Computed values

With DFT (r2SCAN), we obtain for spinel CuGa2O4 (space group Fd-3m) a magnetic moment of 0.1 μB/atom.
With DFT (PBE), we obtain for Ag₃CdNiSe₄ (space group P-43m) a magnetic moment of 0.1 μB/atom.
Calculations on NaTiMn₂F₁₀ (space group Fdd2) with DFT (r2SCAN) yield a magnetic moment of 0.6 μB/atom.
Calculations on Sm₂AuAgSb₄ (space group P-4m2) with vdW-DF-cx+U (remark: not the ground state) yield a magnetic moment of 1.4 μB/atom.
Calculations on VPt2S6 (space group C2/m) with r2SCAN+rVV10 yield a magnetic moment of 0.1 μB/atom.
With PBEsol+D3, we obtain for NaCl-type gadolinium nitride (biaxially strained by +1% in the (110) plane) a magnetic moment of 3.5 μB/atom. As measured, unstrained GdN (Fm-3m) has a saturation moment per atom of 3.5 μB.
With DFT (PBEsol), we obtain for Mn₂FeCo (space group P4/mmm) a magnetic moment of 1.7 μB/atom.
With DFT (PBEsol), we obtain for KCo₂Se₂ (space group I4/mmm) a magnetic moment of 0.4 μB/atom.
Calculations on MoVSe₄ (space group P-6m2) with DFT (PBE) yield a magnetic moment of 0.2 μB/atom.
With DFT (r2SCAN), we obtain for Co₃Pt₃Cu₂ (space group R3m) a magnetic moment of 0.8 μB/atom.
With DFT-LDA, we obtain for tetragonal iron telluride (space group P4/nmm) a magnetic moment of 1.1 μB/atom.
With HSEsol, we obtain for WReSe₄ (space group P-6m2) (pressure: 2 GPa) a magnetic moment of 0.2 μB/atom.
With DFT (PBE), we obtain for Co₂Pt₆Zn₄Si₃ (space group Cmcm) a magnetic moment of 0.2 μB/atom.
With DFT (r2SCAN), we obtain for LiTlCrF₆ (space group P-3) a magnetic moment of 0.0 μB/atom.
With DFT (PBEsol), we obtain for FePtPd₂ (space group Fm-3m) (pressure: 6 GPa) a magnetic moment of 0.9 μB/atom.
With DFT (PBEsol), we obtain for FeCoNi (space group P3m1) a magnetic moment of 1.6 μB/atom. In the lab, Fe0.333Co0.333Ni0.333 (alloy, Fm-3m) shows a saturation moment per atom of 1.702 μB (5 K, SQUID magnetometry).
Calculations on Co₄Pt₃Pd (space group Pmmm) (pressure: 16 GPa) with revTPSS yield a magnetic moment of 1.1 μB/atom.
Calculations on FeIr₃Sn₄ (space group R3) with DFT (PBE) (remark: not the ground state) yield a magnetic moment of 0.2 μB/atom.
Calculations on Cr₂ZrTiN₄ (space group Pmm2) (uniaxial ε_[010] = +1.5%, ε_⊥ = 0) with DFT (PBE) yield a magnetic moment of 0.5 μB/atom.
Calculations on HoAuSn (space group F-43m) (biaxially strained by +2% in the (001) plane) with DFT (PBEsol) yield a magnetic moment of 1.2 μB/atom.
Calculations on La₃FeAl₂O₉ (space group P4/mmm) (biaxially strained by +2.4% in the (001) plane) with DFT (PBEsol) yield a magnetic moment of 0.2 μB/atom.
Calculations on Co₂Pt₂SiGe (space group P3m1) with DFT (PBEsol) yield a magnetic moment of 0.2 μB/atom.
Calculations on NiPt (space group R-3m) with DFT-LDA yield a magnetic moment of 0.5 μB/atom. Experiment gives NiPt (disordered, Fm-3m) a saturation moment per atom of 0.25 μB (disordered, vibrating sample magnetometer).
Calculations on iron arsenide (space group Pnma) (with the lattice vectors of FeP) with DFT (r2SCAN) yield a magnetic moment of 0.0 μB/atom.